Computed values

Formula	Symmetry	System	expt.	Theory	Remark	Result
W15Co	Pm-3m	-	-	DFT-PBEsol	-	spin polarization ratio near the Fermi energy -6.09 %; largest local magnetic moment (spin contribution) 1.300 Bohr magnetons
CoFe	C2/c	-	CoFe (Pm-3m): volume = 11.66 Å³/atom (diffraction)	MEAM (force field)	-	atomic volume 11.6 Å^3/atom
CdZnI₄	-	two-dimensional structure	-	DFT-PBE	-	average nearest-neighbor distance 2.913 Å; out-of-plane distance between the outermost atoms 3.386 Å; a 4.210 Å; length of lattice vector b 7.322 Å; ⟨d⟩ from the I site to its 3 NNs 2.955 Å
paraelectric lithium metaniobate	R3̄c	under 16 GPa pressure	-	DFT-PBEsol	-	average electron effective mass 0.61 m_0
beta-diantimony tritelluride	-	-	Sb2Te3 (R-3m): density = 6.57 g/cm³	PBE+D3(BJ)	-	a 15.15 Å; length of lattice vector b 4.242 Å; c 9.629 Å; crystal density 6.745 g cm⁻³; average nearest-neighbor distance 2.895 Å; conventional unit-cell parameter β 94.64 °
Al₂TeSe	-	two-dimensional structure	-	PET-OMat-S (machine-learned potential)	-	lowest zone-center optical phonon frequency (negative if imaginary) 29.47 cm⁻¹
KCoVF6	C2/c	-	-	PBE+U	-	largest local magnetic moment (spin contribution) 2.790 Bohr magnetons
NbCoTe₂	-	two-dimensional structure, -2% in-plane biaxial strain	-	MACE-MPA-0 (machine-learned potential)	-	strain energy 9.770 meV per atom; mean normal membrane stress (tension positive) -2.600 N/m
Li₂NiTiS₄	P2/m	-	-	rSCAN	doubtful: it includes the strain energy of another functional's geometry	formation energy from the elements -1.24 eV/atom
ZnSc₂GeO₆	P6̄m2	-	-	MACE-MPA-0 (machine-learned potential)	-	formation energy from the elements -2.54 eV/atom
KAlTi₂O₆	Amm2	-	-	DFT-PBEsol	doubtful	harmonic average of the effective mass of holes over crystal directions 1.819 m_0
Ti₆CN₅	P2/m	biaxial ε_∥ = +1.6%, (001) plane	-	DFT-PBEsol	-	a 5.256 Å; length of lattice vector b 3.030 Å; c 7.238 Å; crystal density 5.320 g cm⁻³; average nearest-neighbor distance 2.117 Å; shortest N–neighbor distance in the first coordination shell 2.113 Å